{"formula": "Bi₂DyIO₄", "sg": "P4/mmm", "xc": "DFT (r2SCAN)", "phonon cut-off frequency ν_max [1/cm]": 566, "mean vibrational frequency [1/cm]": 245, "Debye temp. (from avg. phonon frequency) [K]": 469, "largest phonon DOS gap [1/cm]": 0, "E_ZPE [meV/atom]": 45.5, "c_V(298 K) [J/(g K)]": 0.223}
{"formula": "RhSiTi", "sg": "Pnma", "xc": "DFT (r2SCAN)", "phonon cut-off frequency ν_max [1/cm]": 420, "mean vibrational frequency [1/cm]": 237, "Debye temp. (from avg. phonon frequency) [K]": 454, "largest phonon DOS gap [1/cm]": 59, "E_ZPE [meV/atom]": 44.0, "c_V(298 K) [J/(g K)]": 0.370}
{"formula": "Se₂Te", "sg": "P2₁", "xc": "r²SCAN+rVV10", "phonon cut-off frequency ν_max [1/cm]": 230, "highest LO phonon frequency at Γ [1/cm]": 227, "mean vibrational frequency [1/cm]": 115, "Debye temp. (from avg. phonon frequency) [K]": 221, "largest phonon DOS gap [1/cm]": 24, "E_ZPE [meV/atom]": 21.4}
{"formula": "Mg₂Y Laves phase", "xc": "DFT (r2SCAN)", "phonon cut-off frequency ν_max [1/cm]": 324, "mean vibrational frequency [1/cm]": 161, "Debye temp. (from avg. phonon frequency) [K]": 308, "largest phonon DOS gap [1/cm]": 6, "E_ZPE [meV/atom]": 29.9, "c_V(298 K) [J/(g K)]": 0.514}
{"formula": "Ba₂CuO₆Te", "sg": "I4/mmm", "xc": "DFT (r2SCAN)", "phonon cut-off frequency ν_max [1/cm]": 696, "mean vibrational frequency [1/cm]": 293, "Debye temp. (from avg. phonon frequency) [K]": 563, "largest phonon DOS gap [1/cm]": 41, "E_ZPE [meV/atom]": 54.5, "c_V(298 K) [J/(g K)]": 0.365}
{"formula": "Au₂F₈Pd", "sg": "P2₁/c", "xc": "DFT (r2SCAN)", "phonon cut-off frequency ν_max [1/cm]": 627, "highest LO phonon frequency at Γ [1/cm]": 627, "mean vibrational frequency [1/cm]": 270, "Debye temp. (from avg. phonon frequency) [K]": 518, "largest phonon DOS gap [1/cm]": 175, "E_ZPE [meV/atom]": 50.2}
{"formula": "monazite-type strontium chromate(VI)", "xc": "DFT (r2SCAN)", "phonon cut-off frequency ν_max [1/cm]": 1017, "highest LO phonon frequency at Γ [1/cm]": 1016, "mean vibrational frequency [1/cm]": 385, "Debye temp. (from avg. phonon frequency) [K]": 739, "largest phonon DOS gap [1/cm]": 418, "E_ZPE [meV/atom]": 71.6}
{"formula": "TaSe₂ (tantalum(IV) selenide)", "sg": "R3̄m", "xc": "r²SCAN+rVV10", "phonon cut-off frequency ν_max [1/cm]": 272, "mean vibrational frequency [1/cm]": 155, "Debye temp. (from avg. phonon frequency) [K]": 297, "largest phonon DOS gap [1/cm]": 54, "E_ZPE [meV/atom]": 28.8, "measured": "TaSe2 (1T, commensurate CDW (star-of-David), triclinic AC stacking, P-1): Debye temperature 206 K (single crystal, calorimetric, specific heat)"}
{"formula": "In₂Se₄Yb", "sg": "Cccm", "xc": "r²SCAN+rVV10", "remark": "may be too low, without LO-TO splitting", "phonon cut-off frequency ν_max [1/cm]": 252}
{"formula": "CaF₆Nb", "sg": "P1̄", "xc": "DFT (r2SCAN)", "phonon cut-off frequency ν_max [1/cm]": 650, "highest LO phonon frequency at Γ [1/cm]": 650, "mean vibrational frequency [1/cm]": 240, "Debye temp. (from avg. phonon frequency) [K]": 460, "largest phonon DOS gap [1/cm]": 11, "E_ZPE [meV/atom]": 44.6}
{"formula": "AgCu₃", "sg": "P4/nmm", "xc": "DFT (r2SCAN)", "phonon cut-off frequency ν_max [1/cm]": 245}
{"formula": "TbTaO₄ (terbium orthotantalate)", "sg": "C2/c", "xc": "DFT (r2SCAN)", "phonon cut-off frequency ν_max [1/cm]": 838, "highest LO phonon frequency at Γ [1/cm]": 834, "mean vibrational frequency [1/cm]": 361, "Debye temp. (from avg. phonon frequency) [K]": 692, "largest phonon DOS gap [1/cm]": 0, "E_ZPE [meV/atom]": 67.1}